DFT results

## orthorhombic Ge5Pt3Sm2(121) (Ibam)
r2SCAN meta-GGA results
work function Φ: 3.43 eV

## Cd5OS4 (P21), (100) surface
r2SCAN+rVV10 results
surface energy: 0.61 J m⁻²

## orthorhombic MoO3Y (Pnma)
the RPA on the spins' coupling (on r2SCAN+U's orbitals) results
RPA energy gain of ferromagnetic over antiparallel alignment: -95 meV per magnetic atom
RPA cation–anion–cation exchange constant: -15.8 meV

## orthorhombic CrNbV (Imma)
r2SCAN meta-GGA results
bulk modulus B0: 200 GPa

## orthorhombic Ba3Zn8 (Immm)
r2SCAN meta-GGA results
volume: 25.3 Å³ per atom

## tetragonal In2Ru (P4/mmm)
r2SCAN meta-GGA results
mass per unit volume: 8.69 g/cm^3
E_compound − E_competing phases: 50 meV atom⁻¹
atomization energy per atom: 3.86 eV/atom
density of states at the Fermi energy: 0.42 per eV per atom

## V6NiGa (Pm-3)
derived from ABINIT (r2SCAN) and from the RPA on formation and cohesion (on r2SCAN's orbitals) results
random-phase approximation energy of formation relative to the DFT value: 0.026 eV/atom

## AuCu3-type In3U
r2SCAN meta-GGA results
volume: 24.8 Å³ per atom
expt.: volume = 24.35 Å³/atom (diffraction)